Calculations on NbMoN in P4/nmm with r²SCAN yield a heat of formation of -0.9 eV/atom.
Calculations on Mo2 O9 Te1 Tl2 in P2_1/c, monoclinic with r2SCAN+rVV10 yield a mass density of 6.43 g/cm3, an energy above the convex hull of competing phases of 28 meV per atom and an E_coh of 4.87 eV/atom.
Calculations on As7 Au8 O32 P1 in C2, monoclinic with HSE06 yield a mass density of 5.77 g/cm3.
With G₀W₀@r2SCAN (with r2SCAN's spin-orbit coupling added), we obtain for Al1 O6 Y3 in Cmc2_1, orthorhombic a calculated smallest direct gap from G0W0 with spin-orbit coupling of 6.88 eV and a smallest vertical gap minus band gap by single-shot GW including spin-orbit effects of 0.14 eV.
With HSE06, we obtain for thulium disilicate in C2/m, monoclinic (remark: 4f moments left out) a total magnetic moment per atom of 0.0 μB/atom.
Calculations on spinel MgSc2Se4 in Fd-3m with r2SCAN+rVV10, without spin-orbit coupling, averaged at 300 K, over all directions yield an avg. m_h* of 0.83 m0.
With r2SCAN+D4, we obtain for TiGeTe4 in Cmc21 a rigidity modulus of 19 GPa and an E of 46 GPa.
Calculations on silver incorporated on the cadmium sublattice (Ag_Cd) in Be1 Cd3 O4 in Pmn2_1, orthorhombic with r2SCAN, against HSE06's band edges yield a donor ionization energy ΔE_D from the conduction band edge of 1.31 eV, an acceptor charge transition level referenced to the VBM of 1.40 eV and a trap depth of the deepest defect level, relative to the nearest band edge of 0.52 eV.
Calculations on LiNiNbO4 in P4122 with HSE06 yield an atomic volume of 11 Å³ per atom.
Calculations on Sc2Co3Ir in P63/mmc with r²SCAN yield a heat of formation of -0.5 eV/atom.
Calculations on Cd1 Hg2 S2 Se1 in Cmc2_1, orthorhombic with HSE06+D3 yield a calculated direct gap E_g^dir of 0.88 eV, a calculated band-gap energy (incl. SOC) of 0.84 eV, a mass density of 7.04 g/cm3 and an energy above the convex hull of competing phases of 23 meV per atom.
With r²SCAN, we obtain for the (011) face of Sr1 Zn2 in Imma, orthorhombic an adsorption energy of intact CH4 (r²SCAN) of -0.13 eV.
Calculations on phosphorus incorporated on the oxygen sublattice (P_O) in O6 Sc1 Y3 in Ia-3, cubic with r2SCAN, against HSE06's band edges yield a defect emission peak energy of 2.42 eV and a classical capture barrier height in the configuration coordinate diagram of 1.63 eV.
With r2SCAN+rVV10, we obtain for Nb2AlC MAX phase in P63/mmc a rigidity modulus of 122 GPa and an E of 301 GPa. As measured, it has a shear modulus of 117 GPa (polycrystal, ultrasonic speeds of sound) and a Young's modulus of 294 GPa (ceramic).
Calculations on Ba8Pt5 in R-3m with r²SCAN yield a mass density of 6.48 g/cm3, an energy above the convex hull of competing phases of 19 meV per atom, an E_coh of 4.19 eV/atom and a total density of states (TDOS) at E_F of 0.45 per eV per atom.
Calculations on Ag7 B8 O32 Tl1 Zn16 in I-42m, tetragonal with r2SCANh yield a heat of formation of -1.7 eV/atom.